Measurements on C2H4N4 (P21/c) find a volume of 8.62 Å³/atom (14 K, diffraction).
Q: What does r2SCAN+rVV10 give for C2H4N4 in P2_1/c?
A: The volume is 9.9 Å^3/atom.

Q: What does r²SCAN give for TiGaCl6 in R-3?
A: The volume is 22.0 Å^3/atom.